Calculated properties

| crystal | space group | system | method | remark | result | experiment |
|---|---|---|---|---|---|---|
| orthorhombic VCaO3 | - | - | MACE-MPA-0 (machine-learned potential) | - | cell volume per atom 11 Å³ per atom | - |
| C20H28Se4 | P-1 | - | HSE06+D3 | - | crystallographic density D_x 1.864 g/cm3; average nearest-neighbor distance 1.198 Å; lattice parameter along the a axis 5.997 Å; cell length b 6.736 Å; c-axis lattice parameter 13.39 Å; ⟨d_NN⟩ (Se site, 2-fold coordination) 1.889 Å | - |
| RhThAs | F-43m | - | PBEsol | - | median photon energy hν for optical transitions 2.763 eV | - |
| Ga10RuLa2 | I4/mmm | - | PBEsol | - | calculated VBM–CBM gap 0.0 eV | - |
| PtCoTi4 | P4/mmm | - | MS0 | - | cell volume per atom 15 Å³ per atom | - |
| BaAuZn2Pb | I4mm | - | LDA | - | calculated VBM–CBM gap 0.0 eV | - |
| CH7N7O4 | Pc | - | PET-OMat-S+D3(BJ) (machine-learned potential) | - | cell volume per atom 9 Å³ per atom | volume = 9.59 Å³/atom (293 K, diffraction) |
| Ir7Ni2Fe2Mn | Cmm2 | - | r²SCAN | - | total magnetic moment per atom 0.8 μB/atom | - |
| ZnAg3Y4 | P4/mmm | +2% biaxial strain in the (001) plane | HSE06 | - | N(E) within ~0.2 eV of E_F 0.475 states/eV per atom | - |
| C16H20S2 | P-1 | at 1 GPa | SCC-DFTB+LJ (tight binding) | - | calculated VBM–CBM gap 2.5 eV | - |
| GaAlBi2ScN5 | Cm | on the lattice of ScIn2AlGaN5 | SOGGA | - | N(E) within ~0.2 eV of E_F 0.141 states/eV per atom | - |
| CsAlS2 | C2/c | -1.5% uniaxial strain along [010] | PBEsol | - | cell volume per atom 30 Å³ per atom | - |
| LaFCl2 | P63/mmc | -1.6% biaxial strain in the (0001) plane | HSE06+D3 | - | strain along the (0001) plane normal 1.091 % | - |
| BiScS3 | R3c | - | PBEsol | - | E_form -1.1 eV/atom | - |
| InCuSb | I4mm | on the lattice of AgInSb | r2SCAN+SOC | doubtful | average band velocity magnitude at E_F 8.378 10⁵ m/s | - |
| BaAgInGa2 | Imm2 | - | PBEsol | - | E_form -0.4 eV/atom | - |
| C11H20N2Te3 | P1 | - | optPBE-vdW | doubtful | CBM effective mass 3.70 m₀ | - |
| C14H16Cl2N2O6 | P-1 | at 1.5 GPa | HSE06+D3 | - | calculated VBM–CBM gap 2.5 eV | - |
| GaIn3O | Pm-3m | on the lattice of Y3GaO | MACE-MPA-0 (machine-learned potential) | - | polycrystalline longitudinal elastic wave velocity v_l 2.550 km/s; polycrystalline shear wave velocity 1.127 km/s; Debye temperature (elastic) 137.4 K | - |
| AuMgBa6 | I4/mmm | - | r²SCAN | - | C33 20.42 GPa; C44 7.10 GPa; Poisson's ratio (Hill) 0.248; polycrystalline longitudinal elastic wave velocity v_l 2.276 km/s; polycrystalline shear wave velocity 1.317 km/s; Debye temperature (elastic) 117.8 K | - |
| W2Ca6N6O | R-3 | at 9 GPa | r²SCAN | - | cell volume per atom 15 Å³ per atom | - |
| FeRhPd2 | P4/mmm | spins up-up-down | LDA (VWN) | - | N(E) within ~0.4 eV of E_F 1.165 states/eV per atom; spin polarisation of the electronic states near the Fermi level -1.77 %; largest single-site spin moment (m_max) 3.076 Bohr magnetons | - |
| Hf3Si5C8 | P3m1 | - | MGGAC | - | calculated VBM–CBM gap 1.6 eV | - |
| Al3Ir6Y2B | P-6m2 | - | optB88-vdW | - | N(E) within ~0.4 eV of E_F 0.487 states/eV per atom | - |
| POCl3 | Pmn21 | at 3 GPa | rev-vdW-DF2 | - | cell volume per atom 22 Å³ per atom | - |
| TcRb3O4 | I-42m | +2% uniaxial strain along [100], other dimensions held | WC | doubtful | hole effective mass (harmonic mean over directions) 6.293 m₀ | - |
| Bi2Mo2O7 | Fd-3m | - | mBEEF | - | largest single-site spin moment (m_max) 1.815 Bohr magnetons | - |
| Zr2In2Se3S3 | Pm | - | PBEsol | - | N(E) within ~0.2 eV of E_F 0.524 states/eV per atom | - |
| Cd3In4 | R-3m | - | revTPSS | - | N(E) within ~0.2 eV of E_F 0.448 states/eV per atom | - |
| Fe6MgAs4 | P-6m2 | - | PBEsol | - | lattice parameter along the a axis 6.797 Å; c-axis lattice parameter 3.507 Å; crystallographic density D_x 7.800 g/cm3; average nearest-neighbor distance 2.364 Å | - |
| PtUAs2 | P4/nmm | - | optB88-vdW | doubtful: it includes the strain energy of another functional's geometry | E_form -0.6 eV/atom | - |
| AuAg3Ti3 | Cmmm | - | PBEsol | - | cell volume per atom 16 Å³ per atom | - |